First-principles data

Task: estimate the r²SCAN+rVV10 result for Hf₃Ru₂Cu in P4/mmm, tetragonal (remark: doubtful: it includes the strain energy of another functional's geometry).
Answer: E_form -0.62 eV per atom

Q: What does GGA-PBEsol give for Au₂InSn₃ in P4̄m2, tetragonal?
A: The min. optical phonon freq. at Γ (imag. as negative) is 35.92 cm-1, the ab-plane electron-phonon resistivity at room temperature is 19.41 μΩ·cm, the c-axis electron-phonon resistivity at room temperature is 17.30 μΩ·cm, the dimensionless electron–phonon coupling λel-ph is 0.573 and the electronic MFP λe (T = 300 K) is 7.576 nm.

Task: estimate the SG4 result for Rb₂PoI₆ in I4/m, tetragonal (remark: doubtful).
Answer: harmonic mean of the directional hole effective masses 1.088 m_e

Q: What does HSE03+SOC give for CaPd2P2 in P4/mmm?
A: The volume is 16.9 Å^3/atom.

When unstrained YCo4Ga (alloy, P6/mmm) is measured, the saturation moment per atom is 0.7167 μB (4 K, magnetisation to 9 T).
Q: What does LDA+SOC give for YCo₄Ga in F4̄3m, cubic ([001] axis strained uniaxially by -3%)?
A: The magnetic moment per atom is 0.65 μB/atom.

Task: estimate the HSE06+BSE result for SrLi₂S₂ in P3̄m1, trigonal.
Answer: binding energy E_bind of the lowest momentum-direct exciton 0.759 eV, energy of the lowest optically active exciton 4.092 eV and n_BSE(589 nm) 2.294

Q: What does r²SCAN give for AgZn₃InO₅ in P1, triclinic?
A: The computed band gap Eg is 0.37 eV.

Task: estimate the GGA-PBEsol result for Rb₅NaO₂Te in P4/mmm, tetragonal.
Answer: CBM effective mass 0.35 m_e

Q: What does r²SCAN give for ZnSeF in C2, monoclinic?
A: The computed band gap Eg is 1.78 eV.

Task: estimate the r²SCAN result for Ru₅Pt in P6̄2m, hexagonal.
Answer: E_form 0.01 eV per atom

Task: estimate the GGA-PBEsol result for V2TaNbN4 in P3m1.
Answer: DOS near EF (about ±0.2 eV) 0.553 states/eV per atom

Task: estimate the GLLB-SC result for Mg₅ZnTe₂SSe₃ in P1, triclinic.
Answer: CBM effective mass 0.23 m_e

Task: estimate the GGA-PBEsol result for Al2NP in P-4m2 (-0.8% uniaxial strain along [100]) (remark: doubtful).
Answer: resistivity ρ at 300 K 51.3 μΩ·cm

Task: estimate the HSE06 result for Ta₂Nb₂VN₅ in P6̄m2, hexagonal.
Answer: DOS near EF (about ±0.2 eV) 0.029 states/eV per atom

Task: estimate the PET-OMAD-S (machine-learned potential) result for SrCaZr2N4 in P4mm (remark: without LO-TO splitting).
Answer: highest optical phonon frequency at Γ 725 cm-1

Q: What does r²SCAN give for MgP₂ in Pna2₁, orthorhombic?
A: The cell length a is 9.848 Å, the unit-cell parameter b is 5.370 Å, the lattice constant c is 5.242 Å, the mass density is 2.067 g/cc and the mean distance to the closest neighbouring atom is 2.296 Å.